HSE06 predicts that Ba8Sr7Bi8CdIn8O48 [P1, #1] has an energy of formation of -1.86 eV per atom.
r2SCAN predicts that Ti13In3 [P-6m2] (remark: the magnetic order is undecided) has a largest atomic moment of 0.56 μB, a magnetisation of 0.01 T, a size of the spin polarisation at Fermi level of 3 % and a lead of parallel spins over the best other order of -3 meV per magnetic atom.
r2SCAN+D4 gives Sb8Te3 [R-3m] a shear modulus of 22 GPa and a Young's modulus of 55 GPa.
r2SCAN gives Pd3Au2 [C2/m, #12] a volume of 16.0 Å³ per atom.
r2SCAN gives Na3Zn2SbO6(010) [C2/m, #12] a surface energy of 0.91 J/m².
r2SCAN+rVV10 gives KV5Se8 [Cm, #8] a calculated band gap of 0.24 eV.
r2SCAN gives TbNi3As2 [C2/m, #12] an energy of formation of -0.78 eV per atom.
r2SCAN gives Ca7Sb3O2(110) [I4/mmm, #139] a surface energy of 0.60 J/m².
r2SCANh predicts that Ga2SnTe [I-42d] has an energy of formation of -0.21 eV per atom.
HSE06 predicts that Zn2InGaO5 [P6_3/mmc, #194] has a calculated band gap of 3.07 eV. In the lab, it shows a band gap of 3.16 eV (powder, diffuse reflectance).
r2SCAN predicts that Mn3Co4Ge [P4/mmm] has a calculated band gap of 0.00 eV.
r2SCAN+rVV10 predicts that ordered CdTe0.8Se0.2 [Imm2, #44] has a volume of 33.3 Å³ per atom.
r2SCAN predicts that La3Ni(001) [Pnma, #62] has an adsorption energy of COOH by r2SCAN of -2.84 eV, an adsorption energy of HCOO by r2SCAN of -4.70 eV and an adsorption energy of COOH less that of HCOO by r2SCAN of 1.865 eV.
r2SCAN predicts that Li2Ni12P7 [P-6, #174] has an adsorption energy of F by r2SCAN of -0.941 eV.
r2SCAN+rVV10 predicts that LiBiSn3Te5 [R3m, #160] has a net moment of 0.00 μB per atom.
band alignment in G0W0 (on r2SCAN's bands) predicts that strontium magnesium tungstate(010) [P2_1/c, #14] (remark: about 1.0 eV less on a face of like energy) has an ionisation energy by G0W0 of 7.75 eV and an electron affinity by G0W0 at the most stable face of 2.64 eV.
r2SCAN+U predicts that Na3MoO4 [P-1, #2] has a volume of 12.0 Å³ per atom.
r2SCAN+rVV10 predicts that the (001) surface of Sc5HfC4 [C2/m] has a surface energy of 1.59 J/m².
r2SCAN+rVV10 gives Cu2HgSnTeSe3 [Cm, #8] a volume of 25.6 Å³ per atom.
HSE06+D3 gives BiSbTe2S [R3m, #160] a net moment of 0.00 μB per atom.
r2SCAN+rVV10 predicts that AlSbO3 [R-3, #148] has a density of 4.70 g/cm³, an energy above competing phases of 1 meV/atom and a cohesive energy of 5.43 eV/atom.
r2SCAN gives HfTiN [Imma, #74] a bulk modulus of 192 GPa.
r2SCAN predicts that LaTa2N4 [Cmcm] has a net moment of 0.00 μB per atom.
HSE06 gives Rb2Zn5Sb4 [Cmcm, #63] a calculated band gap of 0.14 eV.